| Formula | Space group | Case | Functional | Result | expt. |
|---|---|---|---|---|---|
| ScYAl₂N₄ | P2/m | - | PBEsol | transverse acoustic velocity vT in polycrystalline form 5.181 km s⁻¹; Debye temperature from elastic constants 780.9 K | - |
| Ta₂O₅ | Cmmm | at 9 GPa | AM05 | calculated minimum direct band gap 2.748 eV | Ta2O5 (Amm2) at ambient pressure: band gap = 4.0 eV (powder, diffuse reflectance) |